DFT results

1. PbMn$_3$ (P6$_3$/mmc): PET-OMat-S (machine-learned potential) (remark: without LO-TO splitting) highest Γ-point phonon frequency 391 1/cm
2. Al$_3$In$_4$P$_4$Sb$_3$ (R3m): DFT (PBEsol) formation energy from the elements -0.18 eV per atom
3. ZnPbS$_2$ (R-3m): TASK hole effective mass (harmonic mean over directions) 0.393 mₑ
4. Mg$_3$Se$_2$Te (Imm2): hybrid DFT (HSE06) theoretical E$_g$ 2.91 eV
5. AgCu2PS4 (I-42m): DFT (r2SCAN) atomic volume 18.4 Å³ per atom
6. TaTiP (Pmmn): HSE03 mean density of states in a window of roughly ±0.2 eV centred on E$_F$ 0.407 states/eV per atom
7. Cu$_2$POF$_5$ (Imm2): DFT (PBEsol) formation energy from the elements -1.69 eV per atom
8. tin triphosphide (Pmm2): DFT (r2SCAN) theoretical E$_g$ 0.00 eV
9. Au2AgZn (P4/mmm), at 8 GPa: PET-OMAD-S (machine-learned potential) lowest zone-centre optic mode frequency (negative when imaginary) 71.58 1/cm
10. WInLu$_5$O$_{12}$ (P1): DFT (PBEsol) (remark: without LO-TO splitting) highest Γ-point phonon frequency 802 1/cm
11. GeSiCSn (P-4m2): DFT (LDA) atomic volume 17.4 Å³ per atom
12. SnCdLi$_2$Te$_2$Se$_2$ (Fmm2): DFT (PBEsol) (remark: doubtful) one-third of the trace of the high-frequency dielectric tensor 7.633, zero-frequency electronic refractive index (directional average) 2.763
13. Bi$_3$SbO$_4$F$_4$ (Cm): SevenNet-0+D3(BJ) (machine-learned potential) formation energy from the elements -1.91 eV per atom
14. CuYS$_2$ (P3m1): hybrid DFT (HSE06) atomic volume 20.6 Å³ per atom; vs experiment: CuYS2 (Pnma): volume = 21.06 Å³/atom (diffraction)
15. Ga$_2$ZnPd$_2$Sc (P-3m1), on the lattice of ScPd2AgGa2: DFT (PBEsol) theoretical E$_g$ 0.00 eV
16. InNiRhSc (F-43m): mBEEF theoretical E$_g$ 0.00 eV